r2SCAN meta-GGA run on Li2HfF6 [P-31m] finished: mean lattice thermal conductivity at 300 K = 3.782 W/(m K), lattice thermal conductivity across the c axis at 300 K = 3.449 W/(m K), mean lattice thermal conductivity at 300 K with a single isotope of each element = 3.788 W/(m K)
PET-OMat-S (machine-learned potential) run on ilmenite-type NaNbO3 [R-3] finished: mean lattice thermal conductivity at 300 K = 3.832 W/(m K), lattice thermal conductivity across the c axis at 300 K = 4.751 W/(m K), lattice thermal conductivity along the c axis at 300 K = 1.995 W/(m K), mean lattice thermal conductivity at 300 K with a single isotope of each element = 3.833 W/(m K)
PET-OMAD-S (machine-learned potential) run on RuGa2 [Fddd], -2% biaxial strain in the (100) plane finished: mean lattice thermal conductivity at 300 K = 8.024 W/(m K), mean lattice thermal conductivity at 300 K with a single isotope of each element = 8.208 W/(m K); vs experiment: unstrained RuGa2 (Fddd): thermal conductivity 7 W/(m K) (polycrystal, 95% dense, 295 K, laser flash)
PET-OMat-S (machine-learned potential) run on 4H-ZnS [P63mc], +1.2% biaxial strain in the (0001) plane finished: mean lattice thermal conductivity at 300 K = 22.41 W/(m K), lattice thermal conductivity across the c axis at 300 K = 22.96 W/(m K), lattice thermal conductivity along the c axis at 300 K = 21.30 W/(m K), mean lattice thermal conductivity at 300 K with a single isotope of each element = 23.80 W/(m K); vs experiment: unstrained ZnS (phase not stated): thermal conductivity 27 W/(m K) (grade ZnS(m)), thermal conductivity 26.5 W/(m K) (273 K); unstrained ZnS (wurtzite, P63mc): thermal conductivity 27 W/(m K) (in the basal plane)
PET-OMat-S+D3(BJ) (machine-learned potential) run on anatase TiO2 [I41/amd] finished: mean lattice thermal conductivity at 300 K = 9.314 W/(m K), mean lattice thermal conductivity at 300 K with a single isotope of each element = 9.342 W/(m K); vs experiment: TiO2 (anatase, I41/amd): thermal conductivity 5.7 W/(m K) (300 nm polycrystalline sputtered film, through-thickness, electrical conductivity below 3 S/m, pulsed light heating thermoreflectance)
PET-MAD-S 1.6+D3(BJ) (machine-learned potential) run on 3R-MoSe2 finished: mean lattice thermal conductivity at 300 K = 41.26 W/(m K), lattice thermal conductivity across the c axis at 300 K = 60.73 W/(m K), lattice thermal conductivity along the c axis at 300 K = 2.320 W/(m K), mean lattice thermal conductivity at 300 K with a single isotope of each element = 45.74 W/(m K); vs experiment: MoSe2 (P63/mmc): thermal conductivity 2.5 W/(m K) (along c, 295 K, time-domain thermoreflectance), thermal conductivity 35 W/(m K) (in the basal plane, 295 K, time-domain thermoreflectance)
DFT (PBEsol) run on BaSb2O6 [P-31m] finished: mean lattice thermal conductivity at 300 K = 7.267 W/(m K), lattice thermal conductivity across the c axis at 300 K = 9.069 W/(m K), lattice thermal conductivity along the c axis at 300 K = 3.663 W/(m K), mean lattice thermal conductivity at 300 K with a single isotope of each element = 7.313 W/(m K)
r2SCAN meta-GGA run on Ba2ZrGeO6 [Fm-3m] (remark: doubtful) finished: mean lattice thermal conductivity at 300 K = 9.687 W/(m K), mean lattice thermal conductivity at 300 K with a single isotope of each element = 9.808 W/(m K)
PET-OMat-S+D3(BJ) (machine-learned potential) run on BeO [F-43m], at 8 GPa finished: mean lattice thermal conductivity at 300 K = 370.7 W/(m K), mean lattice thermal conductivity at 300 K with a single isotope of each element = 378.0 W/(m K); vs experiment: BeO (P63mc) at ambient pressure: thermal conductivity 210 W/(m K) (300 K)
r2SCAN meta-GGA run on MgBe3Se4 [P-43m] finished: mean lattice thermal conductivity at 300 K = 30.07 W/(m K), mean lattice thermal conductivity at 300 K with a single isotope of each element = 34.28 W/(m K)
r2SCAN meta-GGA run on ordered AlSb0.5As0.5 [P-4m2], 1 + 1 superlattice (remark: doubtful) finished: mean lattice thermal conductivity at 300 K = 55.05 W/(m K), mean lattice thermal conductivity at 300 K with a single isotope of each element = 56.59 W/(m K)
r2SCAN meta-GGA run on Be4Se3O [P-43m] finished: mean lattice thermal conductivity at 300 K = 32.58 W/(m K), mean lattice thermal conductivity at 300 K with a single isotope of each element = 35.96 W/(m K)
PET-MAD-S 1.6 (machine-learned potential) run on half-Heusler LiZnAs [F-43m] finished: mean lattice thermal conductivity at 300 K = 6.529 W/(m K), mean lattice thermal conductivity at 300 K with a single isotope of each element = 6.721 W/(m K)
r2SCAN meta-GGA run on NaGaS2 [P-3m1] (remark: doubtful: two programs disagree under PBEsol) finished: mean lattice thermal conductivity at 300 K = 2.744 W/(m K), lattice thermal conductivity across the c axis at 300 K = 3.096 W/(m K), lattice thermal conductivity along the c axis at 300 K = 2.041 W/(m K), mean lattice thermal conductivity at 300 K with a single isotope of each element = 2.749 W/(m K)
PET-OMat-S+D3(BJ) (machine-learned potential) run on CdP2 [Pna21] finished: mean lattice thermal conductivity at 300 K = 6.860 W/(m K), mean lattice thermal conductivity at 300 K with a single isotope of each element = 7.008 W/(m K); vs experiment: CdP2 (P43212): thermal conductivity 15 W/(m K) (single crystal, 300 K)
PET-OMAD-S (machine-learned potential) run on ordered Sc0.5In0.5N [Pmmn], -1% uniaxial strain along [001] finished: mean lattice thermal conductivity at 300 K = 10.87 W/(m K), mean lattice thermal conductivity at 300 K with a single isotope of each element = 10.88 W/(m K)